## chromium trichloride, two-dimensional structure
DFT (PBE) results
ionization energy: 6.54 eV

## ordered chalcopyrite zinc tin phosphide (110) surface, film thickness 7.9 Å
HSE06@PBE results
ionization energy: 5.59 eV
measured: ZnSnP2 (I-42d): ionisation energy = 5.2 eV

## Al2GeO7Si (010) surface (space group Cm), film thickness 3.9 Å
DFT (PBEsol) results
ionization energy: 5.73 eV

## cadmium(II) iodide (space group R3m), two-dimensional structure, layer count 1
r²SCAN+rVV10 results
ionization energy: 6.61 eV

## SC16 gallium(III) arsenide (001) surface, film thickness 10.6 Å
PW91 results
ionization energy: 4.81 eV
measured: GaAs (F-43m): ionisation energy = 5.68 eV ((001) face, 4x6 reconstruction, work function plus Fermi level position)

## HfO2 (space group P42/nmc), (100) surface, 5.4 Å film
DFT (PBEsol) results
ionization energy: 4.72 eV

## wurtzite magnesium selenide (10-10) surface, film thickness 14.6 Å
PBEsol+D3 results
ionization energy: 6.24 eV

## 3R-tungsten disulphide, two-dimensional structure, number of layers: 2
HSE06@PBE results
remark: doubtful
ionization energy: 5.41 eV
measured: WS2 (R3m): ionisation energy = 5.74 eV (film, 1 layer)

## antimony(III) telluride (space group R-3m), two-dimensional structure, number of layers: 2
PBEsol+D3(BJ) results
ionization energy: 4.54 eV

## GaAlAs2, (11-20) film, about 10 Å thick ({110} on the underlying cubic axes), with Sb for the outermost As
PBE0@PBE results
ionization energy: 5.31 eV

## magnesium silicon nitride (11-20) surface (space group R3m), film thickness 6.2 Å
DFT (PBEsol) results
ionization energy: 4.97 eV

## CdZn4Se5 (space group I-4m2), (100) surface, 4.0 Å film
DFT (PBEsol) results
ionization energy: 5.65 eV

## 4H-silicon carbide (10-10) surface, 10.7 Å layer with hydrogen surface passivation
HSE06 hybrid DFT results
ionization energy: 5.63 eV

## In5P2As3 (space group R3m), (11-20) surface, 4.2 Å film
DFT (PBEsol) results
ionization energy: 5.22 eV

## TaSiC2 (space group P63mc), (11-20) surface, 6.4 Å film
DFT (PBE) results
ionization energy: 4.21 eV

## InSb, (110) film, about 9 Å thick
DFT (PBEsol) results
ionization energy: 4.63 eV

## In2GaN2As (space group P3m1), (11-20) surface, 7.2 Å film
PBE+D3(BJ) results
ionization energy: 4.64 eV

## HfSiO4 (space group F-43m), (110) surface, 8.8 Å film
DFT (PBE) results
ionization energy: 5.89 eV

## Mg2AsI (space group R3m), (11-20) surface, 6.7 Å film
PBE+D3 results
ionization energy: 4.97 eV

## tin hafnium oxide (SnHfO4) (space group Cmmm), (100) face, film thickness 13.5 Å
HSE06@PBE results
ionization energy: 8.71 eV

## GaSe (space group P-6m2), sheet, 1 layer
PBE+D3(BJ) results
ionization energy: 5.83 eV
measured: GaSe (P-6m2): ionisation energy = 5.4 eV (ultraviolet photoemission in ultrahigh vacuum)

## yttrium niobate (001) surface (space group P2/c), film thickness 5.3 Å
AM05 results
ionization energy: 6.98 eV

## Ga2NP (space group R3m), (11-20) surface, 3.5 Å film
optB88-vdW results
ionization energy: 5.92 eV

## ClIK2 (11-20) surface (space group R-3m), film thickness 9.1 Å
HSE06@PBE results
ionization energy: 6.03 eV

## WMoS2Se2 (space group Cm), sheet, 5 layers
DFT-LDA results
ionization energy: 5.26 eV

## CdI2-type hafnium diselenide, two-dimensional structure, number of layers: 2
LDA+SOC results
ionization energy: 5.52 eV

## beryllium cadmium tin phosphide (BeCdSn2P4) (space group I-4), (100) face, film thickness 14.2 Å
DFT (PBE) results
ionization energy: 4.71 eV

## alpha-Ga2O3 (space group R-3c), (0001) surface, 6.8 Å film
PBE+D3(BJ) results
ionization energy: 7.10 eV

## In2SeS (space group P63mc), sheet, 3 layers
DFT-LDA results
remark: doubtful
ionization energy: 5.58 eV

## rock-salt strontia (001) surface (space group Fm-3m), film thickness 15.6 Å
DFT (PBEsol) results
ionization energy: 3.67 eV

## Al2AsGaSb2 (100) surface (space group Imm2), film thickness 8.5 Å
PBE+D3(BJ) results
ionization energy: 4.92 eV

## SeTeW, two-dimensional structure
DFT (PBE) results
remark: doubtful
ionization energy: 5.28 eV